Calculated properties

Task: estimate the GGA-PBE result for baddeleyite-type TaNO(001) surface (7.7 Å slab).
Answer: electron affinity χ 4.9 eV

Q: What does HSE06@PBE give for an atomically thin sheet of 3R-molybdenum ditelluride (No. 160) (3-layer) (remark: doubtful)?
A: The electron affinity χ is 3.5 eV.
In experiments on MoTe2 (P63/mmc), the electron affinity is 4.14 eV (film, 5.6 nm, UPS valence edge combined with the Tauc gap).

Q: What does GGA-PBEsol give for the (010) surface of Cd3HgTe4 (Cm) (9.2 Å film)?
A: The electron affinity χ is 3.9 eV.

Q: What does LDA give for As2 Ga3 P1(100) surface (No. 119) (8.0 Å slab)?
A: The electron affinity χ is 4.3 eV.

Task: estimate the GGA-PBE result for Al3 As2 Sb1(11-20) surface (No. 156) (4.2 Å slab).
Answer: electron affinity χ 3.7 eV

Task: estimate the r²SCAN+D3(BJ)-ATM result for an atomically thin sheet of Hf4 Pt1 S8 Se2 (No. 8) (2-layer) (remark: doubtful).
Answer: electron affinity χ 5.2 eV

Q: What does HSE03 give for In incorporated on the Ge sublattice (site 2 of 2) in a sheet of As1 Ge1 Se1 (substitution level 1/8)?
A: The electron affinity χ is 5.7 eV.

Task: estimate the r²SCAN result for sodium nitrite(010) surface (No. 44) (10.8 Å slab).
Answer: electron affinity χ 4.3 eV

Q: What does r²SCAN give for yttrium niobate(100) surface (No. 4) (15.3 Å slab)?
A: The electron affinity χ is 3.9 eV.

Task: estimate the GGA-PBEsol result for WZ aluminum arsenide(10-10) surface (6.9 Å slab).
Answer: electron affinity χ 3.9 eV
As measured, AlAs (zincblende, F-43m) has an electron affinity of 3.5 eV (298 K).

Task: estimate the HSE03 result for a slab cut parallel to the (001) plane of cesium iodide (around 8 angstroms thick, outermost cesium swapped out for thallium).
Answer: electron affinity χ 2.6 eV

Task: estimate the rev-vdW-DF2 result for an atomically thin sheet of chromium sulfide bromide (No. 59) (1L).
Answer: electron affinity χ 5.5 eV

Q: What does GGA-PBEsol give for cristobalite-type germanium dioxide(100) surface (No. 92) (9.9 Å slab)?
A: The electron affinity χ is 5.1 eV.

Task: estimate the PBEsol+D3(BJ) result for an atomically thin sheet of tetradymite-type Sb2SeTe2 (2-layer).
Answer: electron affinity χ 4.4 eV

Q: What does GGA-PBEsol give for the (010) surface of orthorhombic ZnGeN2 (Pna21) (9.7 Å film)?
A: The electron affinity χ is 4.5 eV.

Q: What does WC give for zinc telluride(110) surface (6.5 Å slab)?
A: The electron affinity χ is 3.5 eV.
As measured, ZnTe (F-43m) has an electron affinity of 3.53 eV.

Q: What does HSE06@PBE give for alpha-gallium oxide(0001) surface (No. 167) (6.7 Å slab)?
A: The electron affinity χ is 3.7 eV.
As measured, Ga2O3 (β) has an electron affinity of 4 eV (bulk).

Task: estimate the GGA-PBE result for vacancy-ordered double perovskite cesium hafnium chloride(110) surface (10.9 Å slab).
Answer: electron affinity χ 3.0 eV

Q: What does PBEsol+D3(BJ) give for germanium(110) surface (No. 206) (H-terminated 4.9 Å slab)?
A: The electron affinity χ is 3.3 eV.

Q: What does HSE06@PBE give for the (110) surface of In2Si2O7 (C2/m) (10.4 Å film)?
A: The electron affinity χ is 4.6 eV.

Q: What does GGA-PBEsol give for a (110) film of InP (about 8 Å thick)?
A: The electron affinity χ is 4.1 eV.

Q: What does PBE0@PBE give for the (10-11) surface of hexagonal La2O2S (P-3m1) (9.3 Å film)?
A: The electron affinity χ is 0.9 eV.

Q: What does PBE+D3(BJ) give for an atomically thin sheet of S1 Se1 Sn1 (No. 1) (2-layer) (remark: doubtful)?
A: The electron affinity χ is 5.3 eV.

Q: What does LDA give for an atomically thin sheet of ordered In0.5Ga0.5Se (No. 164) (4-layer)?
A: The electron affinity χ is 4.9 eV.

Q: What does rev-vdW-DF2 give for a neutral S vacancy (site 3 of 3) in a sheet of Sn3SiS8 (24-atom cell) (remark: doubtful)?
A: The electron affinity χ is 5.6 eV.

Q: What does GGA-PBEsol give for baddeleyite-type hafnium oxide(010) surface (5.2 Å slab)?
A: The electron affinity χ is 1.9 eV.
Measurements on HfO2 (phase not stated) find an electron affinity of 2.7 eV.

Task: estimate the GGA-PBEsol result for the (11-20) surface of SnCdTe2 (R-3m) (8.7 Å film).
Answer: electron affinity χ 4.4 eV

Task: estimate the HSE06@PBE result for a sheet of PbSe (Cmcm) (3 layers).
Answer: electron affinity χ 3.3 eV
Measurements on PbSe (Fm-3m) find an electron affinity of 4.2 eV.

Task: estimate the GGA-PBEsol result for an atomically thin sheet of Pt1 S1 Se3 Sn1 (No. 6) (2-layer) (remark: doubtful).
Answer: electron affinity χ 4.5 eV

Task: estimate the HSE06@PBE result for lithium oxide(111) surface (No. 225) (13.2 Å slab).
Answer: electron affinity χ 0.9 eV

Task: estimate the r²SCAN result for As1 Bi1 Ga1 In1(11-20) surface (No. 160) (11.0 Å slab).
Answer: electron affinity χ 4.0 eV

Task: estimate the PBE+D3(BJ) result for an atomically thin sheet of copper tungsten sulfide (No. 111) (3-layer).
Answer: electron affinity χ 4.2 eV